Computed values

When Zn incorporated on the Cu sublattice in tetragonal NbCuAl2 [P4/mmm] (on 1 of 8 sublattice sites) is calculated with HSE06 (remark: doubtful: it includes the strain energy of another functional's geometry), the substitution energy is 0.00 eV. We ran HSE06 on BiTaO4 [P-1] and found that its calculated largest spacing between adjacent energy levels near the Fermi level is 4.253 eV and its calculated HOMO-LUMO gap is 4.253 eV. Measurements on BiTaO4 (P-1) find a band gap of 2.77 eV (powder, UV-visible diffuse reflectance). When rhombohedral MgZnPbMnO6 [R3] is calculated with PBEsol, the VRH shear modulus G is 71.33 GPa, the polycrystalline Young's modulus (Hill) is 187.7 GPa, the C11 is 287.6 GPa, the C12 is 140.0 GPa, the C13 is 113.1 GPa and the C33 is 236.5 GPa. When the (10-11) surface plane of rhombohedral Y4Ru2Ag [R-3m] (t_film = 8.2 Å) is calculated with optB88-vdW (remark: doubtful: it includes the strain energy of another functional's geometry), the surface energy σ is 1.25 J m⁻². We ran r²SCAN+rVV10 on the (1 0 1) surface plane of tetragonal NaFeP [P4/nmm] (t_film = 9.8 Å) and found that its WF is 3.84 eV. When monoclinic LiBa2ReN4 [P21/m] is calculated with r²SCAN+rVV10, the calculated largest spacing between adjacent energy levels near the Fermi level is 2.161 eV and the calculated HOMO-LUMO gap is 2.161 eV. We ran PBEsol on the (100) surface of Ni7As2Te [I4/mmm] (5.7 Å film) and found that its WF is 4.71 eV. We ran r2SCAN on Al substituting for Sn in TaSn2 [I4/mcm] (1 in 16) and found that its a is 6.952 Å, its cell parameter along the c axis is 5.569 Å, its average bond length at the dopant site (15 nearest neighbors) is 3.372 Å and its volume change per atom is 0.649 %. We ran PBEsol on monoclinic Au2CuSn3 [C2/m] and found that its lowest Γ-point phonon frequency excluding acoustic modes (imaginary reported as negative) is 34.45 cm^-1. We ran MACE-MPA-0 (machine-learned potential) on Ga substituting for Tl in Tl2Pt2O7 [Fd-3m] (1 in 8) and found that its substitution energy is -1.90 eV. When Te substituting for Br (4-fold site) in Cs2Li3Br5 [C2/m] (1 in 15) is calculated with PBEsol+SOC, the net spin magnetization integrated over the cell is 0.940 μB, the highest spin magnetic moment among all atomic sites is 0.342 μB and the largest magnitude of the atomic orbital moment μ_L is 0.137 μB. We ran r2SCAN on the (11-20) surface of CuZnTe2 [P3m1] (8.3 Å film) and found that its surface energy σ is 0.36 J m⁻². When neutral antisite Ti on the vanadium sublattice (site 2 of 2) in rhombohedral V2Ti2MoC5 [R3m] (40-site supercell, all Δμ = 0 relative to the elemental phases) is calculated with r²SCAN+SOC (remark: doubtful: it includes the strain energy of another functional's geometry), the formation enthalpy is -1.00 eV. When Ba incorporated on the Y sublattice in orthorhombic LaYO3 (dopant: Ba, 12.5%) is calculated with optB88-vdW, the net spin magnetization integrated over the cell is 1 μB and the highest spin magnetic moment among all atomic sites is 0.549 μB. When the (11-20) surface plane of hexagonal Rh3Cu [P-6m2] (t_film = 8.0 Å) is calculated with r2SCAN, the mean nearest-neighbour distance is 2.529 Å, the slab thickness d between the centres of the outermost atoms is 6.479 Å and the separation of the closest pair of atoms is 2.489 Å. When a neutral Al vacancy (site 3 of 6) in trigonal Ir3RhAl6 [P3m1] (30-site supercell, all Δμ = 0 relative to the elemental phases) is calculated with PBEsol, the formation enthalpy is 3.36 eV. We ran r2SCAN on the (1 1 0) surface plane of tetragonal Sc3Zr [P4/mmm] (t_film = 9.0 Å) and found that its surface energy σ is 1.26 J m⁻². When Pd substituting for Ge in MnCo2Ge [Fm-3m] (1 in 8) is calculated with PBEsol, the electronic DOS in a window of about ±0.4 eV centered on the Fermi energy is 0.574 states/eV per atom, the spin polarization ratio near the Fermi energy is 43.67 %, the net spin magnetization integrated over the cell is 36.69 μB and the highest spin magnetic moment among all atomic sites is 2.952 μB. When cubic BeHg3Te4 [P-43m] is calculated with PBEsol, the volume is 30.9 Å³/atom. We ran r2SCAN on the (0 0 1) surface plane of orthorhombic YNiGeSi [Cmcm] (t_film = 4.0 Å) and found that its WF is 4.38 eV. When hexagonal Ni2Si3 [P63/mmc] is calculated with rMS-RPBEl, the electronic DOS in a window of about ±0.4 eV centered on the Fermi energy is 0.276 states/eV per atom. We ran PBEsol on monoclinic Cs2BaThS4 [P2/m] and found that its formation energy is -1.81 eV per atom. When a two-dimensional crystal of rhombohedral AcFBrI [R3m] (layer number N = 1) is calculated with TASK, the calculated band gap is 5.36 eV. We ran HSE06 on monoclinic K2ThAu2Te4 [C2/m] and found that its calculated largest spacing between adjacent energy levels near the Fermi level is 1.219 eV and its calculated HOMO-LUMO gap is 1.219 eV.